Calculated properties

formula	symmetry	case	measured	theory	remark	result
Sn4Si3GeO16	Imm2	-	-	HSE06+D3(BJ)	-	computed widest DOS gap near the Fermi level EF 3.288 eV; computed HOMO-LUMO gap 3.288 eV
WMoC (100) surface	I-4m2	8.6 Å film	-	PBE	-	nearest-neighbor distance averaged over all atoms 2.082 Å; film thickness measured between the outermost atomic centers 6.797 Å; shortest interatomic contact 2.011 Å
Sb4SeS5	-	2D slab	-	PBEsol+D3(BJ)	doubtful: it includes the strain energy of another functional's geometry	mixing energy relative to isostructural Sb2S3 and Sb2Se3 sheets 0.114 meV/atom
magnesium monoxide (MgO)	P42/mnm	-	-	LDA	-	a 5.444 Å; c 3.245 Å
cuprite red copper oxide (111) surface	-	12.2 Å film	ionisation energy = 5.62 eV (cuprite, simple cubic, (111) face, 300 K, photoemission with 6 eV laser light)	r2SCAN	-	VBM depth below vacuum 4.78 eV
Cr4SO3Br4	-	2D slab	-	LDA	doubtful	conduction band minimum below the vacuum level 5.08 eV
lead scandium tantalum oxide (Pb2ScTaO6)	Amm2	Sb on the Pb site, 1 in 6	-	PET-OMat-S+D3(BJ) (machine-learned potential)	-	substitution energy E_sub 0.85 eV
Ga2Al2SnO8	C2/m	neutral missing Al atom, 39-atom cell	-	r2SCAN+D3(BJ)-ATM	-	cell spin magnetic moment 3 Bohr magnetons; highest spin magnetic moment among all atomic sites 0.624 Bohr magnetons
orthorhombic TiNiSi (001) surface	-	10.4 Å film	-	PET-OMat-S (machine-learned potential)	-	E_surf 2.40 J/m²
YSc2InN4	R3m	neutral In-on-Y antisite defect, 32-atom cell, from the pure elements	-	PBEsol	-	defect formation enthalpy ΔHf 3.83 eV
RuAl2	I4/mmm	Ag on the Ru site, under -0.5% of biaxial strain in the (001) plane, 1 in 9	-	TPSS	doubtful: it includes the strain energy of another functional's geometry	substitution energy E_sub 2.70 eV
1T-Nb2CS2	P-3m1	sheet, 1 layer	-	LDA	doubtful: it includes the strain energy of another functional's geometry	formation enthalpy -1.07 eV per atom
Y2TaNbO8	P1	-	-	PW91	doubtful: it includes the strain energy of another functional's geometry	excess enthalpy over a mechanical mixture of P21 YNbO4 and P21 YTaO4 0.777 meV/atom
Cs4Sb3As2P	Cm	-	-	LDA	-	electron effective mass 0.64 m₀
orthorhombic lanthanum orthotantalate (010) surface	-	15.0 Å film	-	PBE	-	nearest-neighbor distance averaged over all atoms 2.035 Å; film thickness measured between the outermost atomic centers 13.20 Å; shortest interatomic contact 1.881 Å
HfTiS2Se2	-	Cl on the S site in a sheet, 1 in 12	-	r2SCAN	-	substitution energy E_sub -0.55 eV
FeB-type TiSi	Pnma	-	-	PBEsol	-	DOS near EF (about ±0.2 eV) 0.297 states/eV per atom
CoAlO3 (0001) surface	R-3	8.6 Å film	-	PBEsol	-	nearest-neighbor distance averaged over all atoms 1.833 Å; film thickness measured between the outermost atomic centers 6.541 Å; shortest interatomic contact 1.781 Å
SnSi2Ge3 (100) surface	I-4m2	6.1 Å film, hydrogen-capped	-	HSE06	-	computed minimum direct band gap 1.748 eV
SnSi4C5	P3m1	-	-	PBE+D3(BJ)	-	computed widest DOS gap near the Fermi level EF 0.954 eV; computed HOMO-LUMO gap 0.954 eV
α-quartz germanium(IV) oxide	P3121	N on the O site, 1 in 18	-	PBEsol	-	substitution energy E_sub 4.65 eV
sodium monoxide (Na2O)	Fm-3m	(111) face, 19.2 Å film	-	PBE	-	conduction band minimum below the vacuum level 1.02 eV
C40 tantalum disilicide (0001) surface	-	8.8 Å film	-	PBE	-	E_surf 2.34 J/m²
Ca3BN3 (110) surface	P4/mmm	12.5 Å film	-	PBE	-	conduction band minimum below the vacuum level 1.40 eV